First-principles data

Task: estimate the PET-MAD-S 1.6+D3(BJ) (machine-learned potential) result for YSc2AlN4 (R3m).
Answer: C44 145.2 GPa

Q: What does PBEsol give for Li2NbBiO6 (R3) (ε_biax = -3% in the (0001) plane)?
A: The ΔE vs. the undeformed cell is 17.28 meV/atom and the average of the two in-plane principal stresses (tension taken as positive) is -7.642 GPa.

Task: estimate the PBE result for Al2AsP (P3m1) (-1.5% biaxial strain in the (10-10) plane).
Answer: volume per atom 21.7 Å3/atom

Task: estimate the PBE result for cubic Ag2O (remark: without LO-TO splitting).
Answer: highest phonon wavenumber at q = 0 (without LO–TO splitting) 514 cm^-1
Experiment gives it a highest zone-centre phonon of 540 cm⁻¹ (powder, 300 K, far-infrared absorption).

Task: estimate the SevenNet-0 (machine-learned potential) result for Pt2Ni6GeSi7 (Pm) (ε_biax = -3% in the (001) plane).
Answer: volume per atom 13.0 Å3/atom

Task: estimate the LDA result for MnCdSb2S2 (Pm).
Answer: formation energy -0.25 eV atom⁻¹

Q: What does PBE give for Ni5Zn4Ga (P4/m) (uniaxially strained by -1.2% along [001])?
A: The mean transverse normal strain is 0.514 %.

Q: What does PBE give for a sheet of WMoTe4?
A: The EA is 3.73 eV.

Q: What does r2SCAN give for AlGaN2 (P4/mmm) (uniaxially strained by +1% along [110]) (remark: without LO-TO splitting)?
A: The highest phonon wavenumber at q = 0 (without LO–TO splitting) is 678 cm^-1.

Q: What does PET-MAD-S 1.6 (machine-learned potential) give for NbW (P21/m) (under 12 GPa)?
A: The volume per atom is 15.9 Å3/atom.

Q: What does PET-OMat-S (machine-learned potential) give for GaIn4N5 (R3m)?
A: The formation energy is -0.03 eV atom⁻¹.

Q: What does vdW-DF-C09 give for B2NAs (C2/m) (-3% biaxial strain in the (001) plane)?
A: The calculated E_g is 0.00 eV.

Q: What does MS2 give for SrBeTiPb2 (P4/nmm) (+1.5% biaxial strain parallel to (001), zero out-of-plane strain)?
A: The spin polarisation near the Fermi level is 22.11 %.

Task: estimate the SevenNet-l3i5 (machine-learned potential) result for CdSnO3 (C2/m).
Answer: formation energy -1.35 eV atom⁻¹

Task: estimate the PBEsol result for Zn6SSe2Te3 (P3m1).
Answer: formation energy -0.51 eV atom⁻¹

Task: estimate the PBEsol result for Li2Cu2TeO6 (C2/m).
Answer: formation energy -1.21 eV atom⁻¹